Co4 Ga1 Se8 (space group I-4m2, tetragonal), S-on-Se substitution (4-fold site), 1 in every 16 substituted by PBEsol => ΔE_sub -0.29 eV
Bi2 Ni1 O6 (space group P4_2/mnm, tetragonal), (001) facet, t_film = 4.9 Å by HSE06 (remark: doubtful: it includes the strain energy of another functional's geometry) => E_surf 1.59 J/m2
Ga1 S6 Y3 (space group Cmc2_1, orthorhombic), Zn-on-Ga substitution, 1 in every 4 substituted by HSE06 => calculated largest Eg near the Fermi energy 2.917 eV, calculated occupied-unoccupied gap 0.000 eV [measured: undoped Ga1 S6 Y3 (Cmc21): band gap 2.88 eV (powder, optical absorption edge)]
F2 Tl1 V1, (11-20) film, approximately 10 Å thick, indexed in the ordered unit cell, with In on the outermost Tl sites by WC => calculated band gap 0.00 eV
Fe2CoNi3 (space group P-3m1), (11-20) surface, 6.2 Å film by PBEsol => WF 4.45 eV
delafossite AgInO2 (space group R-3m, rhombohedral), Te-on-In substitution, 1 in every 7 substituted by PBEsol => ΔE_sub 2.89 eV
Hf2CSe (space group R3m), Mo substituting for Hf (site 1 of 2), 1 in 14 by HSE06 (remark: doubtful: it includes the strain energy of another functional's geometry) => ΔE_sub 2.98 eV
Cr1 Hf1 N4 V1 Zr1 (space group Pmm2, orthorhombic) by r2SCAN+rVV10 => volume 10.5 Å^3/atom
Ir1 Si1 Y2 (space group Amm2, orthorhombic), (010) facet, t_film = 6.2 Å by HSE06 => density of states N(E) averaged over approximately EF ± 0.2 eV 0.547 states/eV per atom
B1 In2 Sb3 (space group I-4m2, tetragonal), (100) facet, t_film = 8.5 Å by SevenNet-l3i5 (machine-learned potential) => E_surf 0.31 J/m2
Pt2Te3 (space group C2/m), Mg substituting for Pt (next to 3 Pt and 3 Te), 1 in 12 by TM (remark: doubtful: it includes the strain energy of another functional's geometry) => ΔE_sub 0.42 eV
Ag2 Al5 Ni1 (space group R3m, rhombohedral) by PBEsol => unit cell dimension a 2.841 Å, c 52.77 Å, ρ 5.529 g/cc, nearest-neighbor distance averaged over all atoms 2.682 Å, smallest interatomic separation 2.395 Å
Mn1 O5 Se2 (space group C2/c, monoclinic), (001) facet, t_film = 5.1 Å by HSE06 => nearest-neighbor distance averaged over all atoms 1.730 Å, slab thickness d between the centres of the outermost atoms 4.319 Å, smallest interatomic separation 1.649 Å
Nb2 Ru1 Si2 (space group C2/m, monoclinic), neutral Si-on-Nb antisite, 30-atom supercell, referenced to the pure elements by TM (remark: doubtful: it includes the strain energy of another functional's geometry) => E_f 1.96 eV
B7 N4 P3 (space group Imm2, orthorhombic) by PBEsol => E_f -0.49 eV/atom
Cs2 O3 Se1 (space group P-3m1, trigonal) by r2SCAN => volume 25.2 Å^3/atom
Al2 In2 N1 P3 (space group Pmm2, orthorhombic), C-on-P substitution (site 1 of 2), 1 in every 12 substituted by r2SCAN => unit cell dimension a 3.789 Å, cell length b 7.638 Å, c 5.349 Å, mean dopant-site bond length (CN = 4) 2.089 Å, relative change in mean atomic volume -3.057 %
Ti4AuAsN2 (space group P-6m2) by HSE06 => density of states N(E) averaged over approximately EF ± 0.4 eV 0.339 states/eV per atom
Cd1 In2 O4 (space group I4_1/amd, tetragonal) by LDA => calculated largest Eg near the Fermi energy 0.918 eV, calculated occupied-unoccupied gap 0.918 eV
IrPd2Zn5 (space group I4/mmm), (100) surface, 5.8 Å film by r2SCAN => nearest-neighbor distance averaged over all atoms 2.575 Å, slab thickness d between the centres of the outermost atoms 4.397 Å, smallest interatomic separation 2.531 Å
O3 S1 Sr1 (space group P2_1/m, monoclinic), (010) facet, t_film = 7.9 Å by PBEsol => ionization potential (IP) 5.76 eV
Ag4 Au1 (space group I4/mmm, tetragonal), (110) facet, t_film = 6.1 Å by EAM (force field) => E_surf 0.99 J/m2
Ta1 Zn4 Zr5 (space group P4/mmm, tetragonal), (110) facet, t_film = 4.7 Å by MACE-MPA-0 (machine-learned potential) => E_surf 1.51 J/m2
Sc5Sb4Se (space group I4/m) by BEEF-vdW => density of states N(E) averaged over approximately EF ± 0.4 eV 0.360 states/eV per atom